First-principles data

compound, symmetry, case, method, remark, result, expt.
AgAlBr₃F, P1, -, DFT-r2SCAN, doubtful, hole effective mass (harmonic mean over directions) 1.809 m₀, -
PdTe5, C2/m, -, DFT-r2SCAN, -, shortest Te–neighbor distance in the first coordination shell 2.689 Å; maximum first-shell bond length around tellurium 3.669 Å, -
C₄Nb₂SiTa, P3m1, P3m1 order with 10% unlike pairs, DFT-PBEsol, -, electronic DOS in a window of about ±0.4 eV centered on the Fermi energy 0.419 states/eV per atom; total energy with respect to the P3m1 configuration with 40% unlike-atom pairs 0.251 meV/atom, -
intermetallic Ru₃Pt₂NiAl₂, P4/mmm, -, DFT-r2SCAN, -, electronic DOS in a window of about ±0.2 eV centered on the Fermi energy 0.884 states/eV per atom, -
HfS₃SnTe, P3m1, on the lattice of SnPtS3Te, DFT (LDA), -, electronic DOS in a window of about ±0.2 eV centered on the Fermi energy 0.295 states/eV per atom, -
intermetallic AuSnBi, P4̄3m, -, PET-OMat-S (machine-learned potential), -, heat of formation -0.09 eV/atom, -
C15 Co₂Zr, -, +0.5% biaxial strain in the (001) plane, HSE12, -, volume 13.2 Å^3/atom, unstrained Co2Zr (Fd-3m): volume 13.89 Å³/atom (diffraction)
TaPd9Ga2, I4/mmm, I4/mmm order with 56% unlike pairs, DFT-r2SCAN, -, volume 14.9 Å^3/atom, -
Ba₂LaRuO₆ (barium lanthanum ruthenium oxide), R3̄, "+1.6% uniaxial strain along [1-100], other dimensions held", vdW-DF2, -, computed energy gap 0.25 eV, -
intermetallic W₂Ru₅Ni, Amm2, -, DFT-PBEsol, -, electronic DOS in a window of about ±0.2 eV centered on the Fermi energy 0.673 states/eV per atom, -
ordered Rb₀.₂₅Li₀.₇₅TaO₃, Im3̄, -, SevenNet-l3i5 (machine-learned potential), -, polycrystalline longitudinal elastic wave velocity vl 5.879 km/s; isotropic aggregate VS 3.686 km/s; elastic Debye temperature θD 533.6 K, -
Li₉BiSb₂ (lithium bismuth antimonide), Immm, -1.5% biaxial strain in the (001) plane, DFT-HSE06, -, computed energy gap 0.98 eV, -
intermetallic MoMnNi₂, I4/mmm, -, DFT-r2SCAN, doubtful, elastic tensor component C12 151.3 GPa; elastic tensor component C13 158.2 GPa; elastic tensor component C33 337.2 GPa; elastic tensor component C44 141.3 GPa; maximum atom-resolved spin moment 3.075 Bohr magnetons; Poisson's ratio (Hill) 0.287, -
ordered In₀.₅Ga₀.₅As₀.₅Sb₀.₅, P3m1, -, DFT-PBEsol, -, volume 28.3 Å^3/atom, -
AgAlSnTe₄ (silver aluminum tin telluride), I4̄, -, DFT-PBEsol, -, heat of formation -0.21 eV/atom, -
UCd, P4/mmm, -, DFT-PBEsol, -, magnetization M 0.78 μ_B/atom, -
fcc Fe, -, -1% uniaxial strain along [110], MS-B86bl, -, computed energy gap 0.00 eV, "unstrained Fe (gamma, Fm-3m): band gap 0 eV (metallic, no gap)"
PtZnPb₂O₆ (platinum zinc lead oxide), R3, -, PET-OMat-S (machine-learned potential), -, polycrystalline shear modulus in the Voigt-Reuss-Hill approximation 14.25 GPa; Hill-averaged Young's modulus 39.51 GPa; elastic tensor component C11 152.8 GPa; elastic tensor component C12 72.05 GPa; elastic tensor component C13 26.38 GPa; elastic tensor component C33 54.50 GPa, -
hexagonal CdTe, -, +1.6% biaxial strain in the (10-10) plane, DFT-PBEsol, -, me* 0.06 m₀, unstrained CdTe (phase not stated): electron mass 0.096 m_e (conduction band minimum at k=0)
Se₂Te₄Ti₂Zr, P3m1, +1.6% biaxial strain in the (0001) plane, r2SCAN+rVV10, -, volume 28.4 Å^3/atom, -
Ga₃Se₄Te₂Tl₃, Cm, -, PET-MAD-S 1.6+D3(BJ) (machine-learned potential), -, bulk modulus K 27 GPa, -
CsK2TlCl4, P2/m, -, PET-OMat-S (machine-learned potential), -, bulk modulus K 15 GPa, -
ordered Ga₀.₃₇₅Al₀.₆₂₅N, P1, P1 order with 58% unlike pairs, r2SCAN+D3(BJ), -, computed energy gap 3.98 eV, -
CGeSi₂, Cmm2, -, DFT-PBEsol, -, electronic DOS in a window of about ±0.4 eV centered on the Fermi energy 0.084 states/eV per atom, -